Calculated properties

## HgZnS2 in Pna21, P substituting for S (site 1 of 2), 1 in 16
DFT-HSE06 results
remark: doubtful: the run may have ended in a false, metastable or unconverged electronic or spin state
calculated largest eigenvalue gap in the neighborhood of the Fermi level: 1.521 eV

## Cu2ZnSnS4 in #112, neutral zinc self-interstitial (Zn_i), 32-atom simulation cell
DFT-HSE06 results
calculated largest eigenvalue gap in the neighborhood of the Fermi level: 0.671 eV
calculated gap between the highest occupied and lowest unoccupied levels: 0.671 eV

## Ag2CuPTe4 in #82, cadmium-on-silver substitution (Cd_Ag) (site 2 of 2), 1 in every 8 substituted
DFT-HSE06 results
calculated largest eigenvalue gap in the neighborhood of the Fermi level: 0.254 eV
calculated gap between the highest occupied and lowest unoccupied levels: 0.000 eV

## SrYAuSe3 in Cmcm, Lu substituting for Y, 25% Lu
DD-r2SCANH+SOC results
calculated largest eigenvalue gap in the neighborhood of the Fermi level: 2.261 eV
calculated gap between the highest occupied and lowest unoccupied levels: 2.261 eV

## KLi2As in #166, neutral vacancy on the lithium sublattice (V_Li), 52-atom simulation cell
DFT-HSE06 results
calculated largest eigenvalue gap in the neighborhood of the Fermi level: 1.057 eV
calculated gap between the highest occupied and lowest unoccupied levels: 0.000 eV

## cubic Cu3N
r2SCAN0 results
calculated largest eigenvalue gap in the neighborhood of the Fermi level: 1.707 eV
calculated gap between the highest occupied and lowest unoccupied levels: 1.707 eV
experiment: optical gap = 1.92 eV (anti-ReO3, UV-vis absorption)

## Zn2SeMoO7 in P21, P substituting for O (site 6 of 7), 1 in 28
DFT-HSE06 results
calculated largest eigenvalue gap in the neighborhood of the Fermi level: 2.050 eV
calculated gap between the highest occupied and lowest unoccupied levels: 2.050 eV
net spin magnetisation per cell: 1 Bohr magnetons
largest local spin magnetic moment μ_spin: 0.450 Bohr magnetons

## W3MoSe2Te6 in P3m1, neutral Se vacancy (site 1 of 2), 36-atom cell
DFT-HSE06 results
calculated largest eigenvalue gap in the neighborhood of the Fermi level: 0.530 eV
calculated gap between the highest occupied and lowest unoccupied levels: 0.530 eV

## tialite (Al2TiO5)
DD-r2SCANH results
calculated largest eigenvalue gap in the neighborhood of the Fermi level: 5.937 eV
calculated gap between the highest occupied and lowest unoccupied levels: 5.937 eV

## KLaTi2O6 in #123
DFT (LDA) results
calculated largest eigenvalue gap in the neighborhood of the Fermi level: 1.687 eV
calculated gap between the highest occupied and lowest unoccupied levels: 1.687 eV

## rutile GeO2 in P42/mnm, Pd substituting for Ge, 1 in 16
DFT-HSE06 results
calculated largest eigenvalue gap in the neighborhood of the Fermi level: 3.478 eV
calculated gap between the highest occupied and lowest unoccupied levels: 3.478 eV
experiment: undoped GeO2 (rutile, P42/mnm): band gap = 4.68 eV

## RbAg3Te2 in #2, manganese-on-silver substitution (Mn_Ag) (next to 7 Ag and 3 Te), 1 in every 18 substituted
r2SCAN+rVV10 results
remark: doubtful: the moment doesn't fit the electron count, so bands are partly filled on this k-mesh
calculated largest eigenvalue gap in the neighborhood of the Fermi level: 0.227 eV
calculated gap between the highest occupied and lowest unoccupied levels: 0.000 eV

## Ga3BP4 in #115, mercury-on-gallium substitution (Hg_Ga) (site 2 of 2), 1 in every 12 substituted
DFT-HSE06 results
remark: doubtful
calculated largest eigenvalue gap in the neighborhood of the Fermi level: 0.651 eV
net spin magnetisation per cell: 1 Bohr magnetons

## Sr2ZrGeO6 in #225, antimony-on-germanium substitution (Sb_Ge), 1 in every 4 substituted
DFT-HSE06 results
calculated largest eigenvalue gap in the neighborhood of the Fermi level: 4.201 eV
calculated gap between the highest occupied and lowest unoccupied levels: 0.000 eV

## Rb2Cu2TiS4 in P42/mcm, V substituting for Ti, 1 in 4
DFT-HSE06 results
remark: doubtful
calculated largest eigenvalue gap in the neighborhood of the Fermi level: 1.810 eV
experiment: undoped Rb2Cu2TiS4 (P42/mcm): band gap = 2.19 eV (optical absorption)

## MgLa3AlS7 in #173, antimony-on-sulfur substitution (Sb_S) (site 3 of 3), 1 in every 14 substituted
mBEEF results
calculated largest eigenvalue gap in the neighborhood of the Fermi level: 1.120 eV
calculated gap between the highest occupied and lowest unoccupied levels: 0.447 eV

## Zn7SeTe6 in #160
DFT-PBEsol results
calculated largest eigenvalue gap in the neighborhood of the Fermi level: 0.729 eV
calculated gap between the highest occupied and lowest unoccupied levels: 0.729 eV

## In5GaN6 in #8
DFT-r2SCAN results
calculated largest eigenvalue gap in the neighborhood of the Fermi level: 0.232 eV
calculated gap between the highest occupied and lowest unoccupied levels: 0.232 eV

## CdZn3S2Te2 in #8, copper-on-zinc substitution (Cu_Zn) (site 6 of 6), 1 in every 12 substituted
DFT-HSE06 results
calculated largest eigenvalue gap in the neighborhood of the Fermi level: 1.084 eV
calculated gap between the highest occupied and lowest unoccupied levels: 0.000 eV

## MgCd3Zn2O6 in Pm, Fe substituting for Zn (site 1 of 2), 1 in 4
DSH results
remark: doubtful: the moment doesn't fit the electron count, so bands are partly filled on this k-mesh
calculated largest eigenvalue gap in the neighborhood of the Fermi level: 1.446 eV
calculated gap between the highest occupied and lowest unoccupied levels: 0.000 eV
net spin magnetisation per cell: 5 Bohr magnetons
largest local spin magnetic moment μ_spin: 4.345 Bohr magnetons

## SeO2 in #19
optB86b-vdW results
calculated largest eigenvalue gap in the neighborhood of the Fermi level: 3.509 eV
calculated gap between the highest occupied and lowest unoccupied levels: 3.509 eV

## GeS2 in #43, selenium-on-sulfur substitution (Se_S) (site 1 of 3), 1 in every 24 substituted
DFT-HSE06 results
calculated largest eigenvalue gap in the neighborhood of the Fermi level: 3.409 eV
calculated gap between the highest occupied and lowest unoccupied levels: 3.409 eV
experiment: undoped GeS2 (amorphous): optical gap = 3.07 eV (298 K, Tauc gap)

## Ba12Ni4SiO15 in #5
BEEF-vdW results
remark: doubtful
calculated largest eigenvalue gap in the neighborhood of the Fermi level: 0.281 eV

## fergusonite LuNbO4 in C2/c
DD-RSH-CAM results
calculated largest eigenvalue gap in the neighborhood of the Fermi level: 6.442 eV
calculated gap between the highest occupied and lowest unoccupied levels: 6.442 eV

## Cs2As3 in Fmmm, Si substituting for As (site 2 of 2), 1 in 18
DD-RSH-CAM results
calculated largest eigenvalue gap in the neighborhood of the Fermi level: 0.972 eV
calculated gap between the highest occupied and lowest unoccupied levels: 0.972 eV
net spin magnetisation per cell: 1 Bohr magnetons
largest local spin magnetic moment μ_spin: 0.196 Bohr magnetons

## Cd8S4SeTe3 in #6
DFT-HSE06 results
calculated largest eigenvalue gap in the neighborhood of the Fermi level: 1.006 eV
calculated gap between the highest occupied and lowest unoccupied levels: 1.006 eV

## tetragonal CaWO4, tellurium-on-calcium substitution (Te_Ca), 1 in every 8 substituted
HISS results
calculated largest eigenvalue gap in the neighborhood of the Fermi level: 3.246 eV
calculated gap between the highest occupied and lowest unoccupied levels: 2.390 eV

## NaCuZr2F11 in #2, neutral antisite sodium on the zirconium sublattice (Na_Zr), 30-atom simulation cell
HISS results
calculated largest eigenvalue gap in the neighborhood of the Fermi level: 3.844 eV
calculated gap between the highest occupied and lowest unoccupied levels: 3.362 eV
net spin magnetisation per cell: 1 Bohr magnetons
largest local spin magnetic moment μ_spin: 0.713 Bohr magnetons

## hexagonal Gd2O3 in #164, nitrogen-on-oxygen substitution (N_O) (6-fold site), 1 in every 18 substituted
DFT-HSE06 results
remark: doubtful
calculated largest eigenvalue gap in the neighborhood of the Fermi level: 2.521 eV
calculated gap between the highest occupied and lowest unoccupied levels: 1.717 eV
net spin magnetisation per cell: 83 Bohr magnetons
largest local spin magnetic moment μ_spin: 6.844 Bohr magnetons
experiment: undoped Gd2O3 (Ia-3): band gap = 5.6 eV

## alpha-Ga2O3 in #167, iridium-on-gallium substitution (Ir_Ga), 1 in every 16 substituted
vdW-DF2 results
calculated largest eigenvalue gap in the neighborhood of the Fermi level: 1.774 eV
calculated gap between the highest occupied and lowest unoccupied levels: 0.848 eV
experiment: undoped Ga2O3 (α, corundum, R-3c): band gap = 5.1 eV

## RaSrHfSnO6 in #216, cesium-on-radium substitution (Cs_Ra), 1 in every 4 substituted
DFT-r2SCAN results
calculated largest eigenvalue gap in the neighborhood of the Fermi level: 4.621 eV
calculated gap between the highest occupied and lowest unoccupied levels: 0.000 eV

## Sr2HFCl2 in #115, bromine-on-chlorine substitution (Br_Cl), 1 in every 16 substituted
PBE0 results
calculated largest eigenvalue gap in the neighborhood of the Fermi level: 6.353 eV
calculated gap between the highest occupied and lowest unoccupied levels: 6.353 eV